Calculated properties

cubic At1 Cu1 (F-43m) by hybrid DFT (HSE06) -> calculated VBM–CBM gap 1.3 eV
Pt2Pd (Fmmm) by DFT (LDA) -> calculated VBM–CBM gap 0.0 eV
Pb3HgTe4 (P4/mmm) by mBEEF -> calculated VBM–CBM gap 0.0 eV
orthorhombic Au2 K1 Na1 Se2 (Amm2) by r2SCAN+D3(BJ) -> calculated VBM–CBM gap 2.0 eV
cubic Mg1 Te1 (F-43m), +2.4% biaxial strain parallel to (001) by DD-RSH-CAM -> calculated VBM–CBM gap 3.4 eV; vs experiment: unstrained Mg1 Te1 (F-43m): band gap = 3.5 eV (quoted in the Experimental column of Table 1)
cubic NbC, shear strain of +3.6% between the [110] and [001] directions by hybrid DFT (HSE06) -> calculated VBM–CBM gap 0.0 eV; vs experiment: unstrained NbC (Fm-3m): band gap = 0 eV (a metal, no gap)
monoclinic Bi1 Sc3 Se1 Te5 (Cm) by r2SCAN+rVV10 -> calculated VBM–CBM gap 0.9 eV
monoclinic Lu1 Rb2 Sb1 Te4 (P2/m) by DSH -> calculated VBM–CBM gap 1.9 eV
Zn2Si2P2SbAs (P1) by DFT-PBEsol -> calculated VBM–CBM gap 0.7 eV
cubic Cd1 F6 Rb2 Zn1 (Fm-3m) by DD-RSH-CAM -> calculated VBM–CBM gap 9.4 eV
monoclinic S4 V1 Zr1 (Cm) by PBEsol+DMFT -> calculated VBM–CBM gap 0.0 eV
NiAs-type MgSe by PBE0 -> calculated VBM–CBM gap 4.0 eV; vs experiment: MgSe (zinc blende, F-43m): band gap = 4.05 eV (300 K)
monoclinic Al3 As1 Ga1 P2 Sb1 (Cm) by DD-RSH-CAM -> calculated VBM–CBM gap 1.2 eV
InB4NAs4 (R3m), -1.2% biaxial strain in the (10-10) plane by DFT (r2SCAN) -> calculated VBM–CBM gap 0.5 eV
HfRh (Pmma) by DFT-PBEsol -> calculated VBM–CBM gap 0.0 eV; vs experiment: HfRh (phase not stated): band gap = 0 eV (a metal, no gap)
B4N2PAs (P3m1) by hybrid DFT (HSE06) -> calculated VBM–CBM gap 0.7 eV
tetragonal Cu2 Li1 S4 Sb1 (I-42m), cell parameters taken from LiCu2BiS4 by hybrid DFT (HSE06) -> calculated VBM–CBM gap 1.4 eV
orthorhombic Al1 Mg1 Y1 (Imma), cell parameters taken from CaMgAl by AM05 -> calculated VBM–CBM gap 0.0 eV
hexagonal C2 Hf4 Se1 Sn1 (P-6m2) by hybrid DFT (HSE06) -> calculated VBM–CBM gap 0.0 eV
trigonal Pt1 S2 Sn1 Te2 (P3m1), -1% biaxial strain parallel to (0001) by mBEEF -> calculated VBM–CBM gap 0.0 eV
HfTiSe2Te2 (P3m1), -2% biaxial strain in the (0001) plane by DFT (LDA) -> calculated VBM–CBM gap 0.0 eV
Sc2AgGa3 (Pmm2), at 16 GPa by vdW-DF3-opt1 -> calculated VBM–CBM gap 0.0 eV
hexagonal S1 Te1 Ti1 (P-6m2), cell parameters taken from MoSTe by r2SCAN+rVV10 -> calculated VBM–CBM gap 0.0 eV
orthorhombic N3 Ta2 V1 (Ima2) by optB88-vdW -> calculated VBM–CBM gap 0.0 eV